DFT results

As measured, AlN (P63mc) has a = 3.11, c = 4.98 Å (wurtzite, 300 K) and a density of 3.2 g/cm³ (theoretical density). DFT-PBEsol predicts that wurtzite AlN has a cell length a of 3.115 Å, a lattice parameter c of 4.989 Å, a ρ_calc of 3.248 g/cm³, an average distance from each atom to its closest neighbor of 1.893 Å and an average nearest-neighbor distance around Al (CN = 4) of 1.896 Å.
Experiment gives unstrained SnAu (NiAs type, P63/mmc) a = 4.32 Å. Experiment gives unstrained SnAu (δ, P63/mmc) a density of 11700 kg/m³. DFT-PBEsol predicts that yuanjiangite (SnAu) (+2% (11-20) biaxial strain) has a cell length a of 4.371 Å, a lattice parameter c of 5.651 Å, a ρ_calc of 11.50 g/cm³, an average distance from each atom to its closest neighbor of 2.845 Å, a distance from gold to the closest atom in its first coordination shell of 2.826 Å and a largest Au–ligand distance in the first coordination shell of 2.871 Å.
DFT-PBEsol predicts that AgBaTeF (#129) has a cell length a of 4.486 Å, a lattice parameter c of 9.466 Å, a ρ_calc of 6.830 g/cm³ and an average distance from each atom to its closest neighbor of 2.747 Å.
When CdTe (F-43m) at ambient pressure is measured, the density is 5.85 g/cm³ (polycrystal, hot-pressed). When CdTe (diamond-like, F-43m) at ambient pressure is measured, a = 6.46 Å. DFT-PBEsol gives zinc-blende CdTe (#216) (under 2 GPa pressure) a cell length a of 6.399 Å, a ρ_calc of 6.085 g/cm³, an average distance from each atom to its closest neighbor of 2.771 Å, a distance from cadmium to the closest atom in its first coordination shell of 2.771 Å, a largest Cd–ligand distance in the first coordination shell of 2.771 Å and a volumetric strain of -4.261 %.
Experiment gives InN (P63mc) at ambient pressure a = 3.53 Å (300 K). Experiment gives InN (wurtzite, P63mc) at ambient pressure a density of 6.88 g/cm³ (300 K). DFT-PBEsol predicts that wurtzite InN (P63mc) (at 3 GPa) has a cell length a of 3.507 Å, a lattice parameter c of 5.661 Å, a ρ_calc of 7.094 g/cm³, an average distance from each atom to its closest neighbor of 2.137 Å, a distance from indium to the closest atom in its first coordination shell of 2.137 Å and a largest In–ligand distance in the first coordination shell of 2.146 Å.
DFT-PBEsol gives AlBNAs (R3m) (at 4 GPa) a cell length a of 3.225 Å, a lattice parameter c of 16.12 Å, a ρ_calc of 4.347 g/cm³, an average distance from each atom to its closest neighbor of 1.779 Å, a distance from aluminum to the closest atom in its first coordination shell of 1.939 Å and a largest Al–ligand distance in the first coordination shell of 1.939 Å.
In experiments on unstrained CdCl2 (R-3m), the density is 4.047 g/cm³ (298 K, specific gravity). In experiments on unstrained CdCl2 (hexagonal, R-3m), a = 3.854, c = 17.46 Å. PBE+D3(BJ) gives CdCl2 (R-3m) (+1.2% biaxial strain in the (0001) plane) a cell length a of 3.894 Å, a lattice parameter c of 17.23 Å, a ρ_calc of 4.035 g/cm³, an average distance from each atom to its closest neighbor of 2.657 Å, a distance from cadmium to the closest atom in its first coordination shell of 2.657 Å and a largest Cd–ligand distance in the first coordination shell of 2.657 Å.
Experiment gives NbKO3 (Amm2) a density of 4630 kg/m³ (single crystal). DFT-PBEsol predicts that rhombohedral NbKO3 (#160) has a cell length a of 5.657 Å, a lattice parameter c of 6.946 Å, a ρ_calc of 4.659 g/cm³ and an average distance from each atom to its closest neighbor of 2.072 Å.
In the lab, TiC (Fm-3m) shows a = 4.327 Å and a density of 4.94 g/cm³ (fcc). DFT-PBEsol gives rock-salt TiC (Fm-3m) a cell length a of 4.295 Å, a ρ_calc of 5.021 g/cm³ and an average distance from each atom to its closest neighbor of 2.147 Å.
As measured, unstrained RhNaO2 (R-3m) has a = 3.097, c = 15.527 Å (diffraction). DFT-PBEsol predicts that O3-RhNaO2 (+2% (0001) biaxial strain) has a cell length a of 3.189 Å, a lattice parameter c of 15.01 Å, a ρ_calc of 5.951 g/cm³, an average distance from each atom to its closest neighbor of 2.158 Å, a distance from oxygen to the closest atom in its first coordination shell of 2.077 Å and a largest O–ligand distance in the first coordination shell of 2.077 Å.
In experiments on AlH3 (α, R-3c) at ambient pressure, a = 4.449, c = 11.804 Å and the density is 1.477 g/cm³. DFT-PBEsol gives AlH3 (R-3c) (at 3 GPa) a cell length a of 4.221 Å, a lattice parameter c of 11.63 Å, a ρ_calc of 1.666 g/cm³, an average distance from each atom to its closest neighbor of 1.712 Å, a distance from aluminum to the closest atom in its first coordination shell of 1.712 Å and a largest Al–ligand distance in the first coordination shell of 1.712 Å.
When NiH (Fm-3m) is measured, a = 3.725 Å (β, fcc). DFT-PBEsol predicts that NiH (#225) has a cell length a of 3.669 Å, a ρ_calc of 8.030 g/cm³, an average distance from each atom to its closest neighbor of 1.834 Å and an average nearest-neighbor distance around Ni (CN = 6) of 1.834 Å.
Experiment gives ScAs (Fm-3m) a = 5.487 Å (NaCl type). DFT-PBEsol predicts that rock-salt ScAs has a cell length a of 5.411 Å, a ρ_calc of 5.027 g/cm³, an average distance from each atom to its closest neighbor of 2.705 Å, a distance from arsenic to the closest atom in its first coordination shell of 2.705 Å and a largest As–ligand distance in the first coordination shell of 2.705 Å.
DFT (r2SCAN) gives MoTi (#67) a cell length a of 3.155 Å, a cell parameter along the b axis of 4.613 Å, a lattice parameter c of 8.939 Å, a ρ_calc of 7.342 g/cm³ and an average distance from each atom to its closest neighbor of 2.671 Å.
DFT (r2SCAN) predicts that NbTiC (#160) has a cell length a of 3.114 Å, a lattice parameter c of 14.65 Å, a ρ_calc of 6.186 g/cm³ and an average distance from each atom to its closest neighbor of 2.133 Å.
Experiment gives AlIr (Pm-3m) a = 2.988 Å (polycrystal, X-ray diffraction) and a density of 13.709 g/cm³ (X-ray). DFT-PBEsol gives B2 AlIr (#221) a cell length a of 2.991 Å, a ρ_calc of 13.61 g/cm³, an average distance from each atom to its closest neighbor of 2.590 Å, a distance from iridium to the closest atom in its first coordination shell of 2.590 Å and a largest Ir–ligand distance in the first coordination shell of 2.590 Å.